Calculated properties

1. ScGaN2 in R-3m, no. 166: PET-MAD-S 1.6 (machine-learned potential) volume per atom 10.3 Å³/atom
2. In2O3 in P-421c, no. 114: PBEsol volume per atom 15.3 Å³/atom; vs measured: In2O3 (R-3c): volume 12.61 Å³/atom (diffraction)
3. Cs2PbO3 in Cmc21, no. 36, at p = 4 GPa: PET-MAD-S 1.6 (machine-learned potential) (remark: doubtful) volume per atom 20.9 Å³/atom
4. Ni2AuAg in C2/m, no spin: PBEsol volume per atom 13.7 Å³/atom